DFT results

compound, symmetry, case, experiment, theory, remark, result
delta-Al3Ni2, -, "under uniaxial strain of +1.6% in the [0001] direction, other dimensions fixed", -, DFT-PBE, -, density of states within about 0.2 eV of the Fermi energy 0.272 states/eV per atom; E_strained − E_unstrained 3.097 meV/atom; uniaxial stress (tension positive) 4.391 GPa
ordered Al0.2Ga0.8As, "I-4, No. 82", -, "Al0.2Ga0.8As (alloy, F-43m): band gap 1.7 eV (film, host layers of quantum well solar cell)", DFT-PBEsol, -, calculated direct band gap 0.732 eV
cubic perovskite SrZrO3, -, -, SrZrO3 (Pnma): volume 13.79 Å³/atom (diffraction), AM05, -, V/N 14.2 Å³ per atom
12R-PbI2, "R-3m, No. 166", -, volume 41.84 Å³/atom (diffraction), rVV10, -, V/N 42.8 Å³ per atom
epsilon-FeSi-type NiSi, -, -, "bulk modulus 161 GPa (powder, diamond anvil cell XRD at room temperature)", DFT-r2SCAN, -, bulk modulus 204 GPa
Cs2MgH2F2, "I4/mmm, No. 139", uniaxial strain ∥ [001]: -3%, -, DFT-PBEsol, -, mean lateral strain ε_lat 0.541 %
Rb, Im-3m, -, "density 1532 kg/m³ (bcc, 293 K), a = 5.59 Å (12 K)", DFT-PBEsol, -, crystal density 1.640 g/cm3; average distance from each atom to its closest neighbor 4.826 angstrom; a-axis length 5.573 angstrom; avg. NN distance at the Rb site (8 neighbors) 4.826 angstrom
ordered AlTe0.5Se0.5, "P4/mmm, No. 123", -, -, TPSS, -, ΔH_f 0.00 eV per atom
ordered Hf0.5Ti0.5O2, "P-4m2, No. 115", -, -, DFT-PBEsol, -, V/N 10.3 Å³ per atom
diamond cubic Sn, -, -, volume 34.19 Å³/atom (diffraction), PET-OMat-S (machine-learned potential), -, V/N 36.8 Å³ per atom
MnFePt6, P4/mmm, -, -, WC, -, magnetic moment per atom 1.10 Bohr magnetons per atom
La4Zr3O12, R-3, -0.5% biaxial strain in the (0001) plane, -, DFT-PBEsol, -, directionally averaged hole effective mass (harmonic mean) 1.134 mₑ; E_strained − E_unstrained 0.815 meV/atom; direction-averaged in-plane stress σ_ip (positive for tension) -1.725 GPa
Ag3Au3Sn2, R3m, -, -, DFT-PBEsol, -, V/N 18.5 Å³ per atom
Al2PSb, P-4m2, -1.2% uniaxial strain along [100], -, DFT-PBE, -, V/N 25.0 Å³ per atom
LaSc, P4/mmm, +2% biaxial strain in the (001) plane, -, DFT-r2SCAN, doubtful: it relaxed to a cell whose proportions differ from the given one's by over 8%, density of states within about 0.2 eV of the Fermi energy 1.133 states/eV per atom; average electron speed at the Fermi level 4.088 10⁵ m/s; E_strained − E_unstrained 1.564 meV/atom; direction-averaged in-plane stress σ_ip (positive for tension) 0.324 GPa
SrMn2BiO6, "I4mm, No. 107", magnetic moments reversed on every other (101) plane, -, DFT (LDA), -, density of states within about 0.2 eV of the Fermi energy 0.379 states/eV per atom; spin polarization near E_F 64.51 %; highest spin magnetic moment among all atomic sites 2.620 μ_B; E − E_FM (FM-initialized reference) 117.8 meV per Mn atom
ordered CdS0.5Te0.5, "P4/mmm, No. 123", -, -, DFT-PBEsol, -, density of states within about 0.2 eV of the Fermi energy 0.221 states/eV per atom; average electron speed at the Fermi level 5.469 10⁵ m/s
CuInTe2, I-42d, +1.5% biaxial strain in the (110) plane, unstrained CuInTe2 (I-42d): band gap 0.95 eV, PBE+D4, -, calculated E_gap 0.00 eV
wurtzite AlP, P63mc, -, "AlP (zincblende, F-43m): band gap 2.43 eV (300 K, indirect)", DFT-r2SCAN, -, calculated E_gap 2.31 eV
Pb6S5Se, "P-3m1, No. 164", -, -, MACE-MPA-0 (machine-learned potential), -, ΔH_f -0.55 eV per atom
Sc2Cr5C4, Pbam, -, -, DFT-PBE, -, magnetic moment per atom 0.00 Bohr magnetons per atom
Ba4Cu2O3S3, Cm, -, -, DFT-PBE, -, ΔH_f -1.64 eV per atom
PtNiGe2, Pmc21, -1% uniaxial strain along [001], -, DFT-PBEsol, -, density of states within about 0.2 eV of the Fermi energy 0.312 states/eV per atom
nitratine (NaNO3), "R-3c, No. 167", -, volume 12.50 Å³/atom (diffraction), DFT (LDA), -, V/N 11.3 Å³ per atom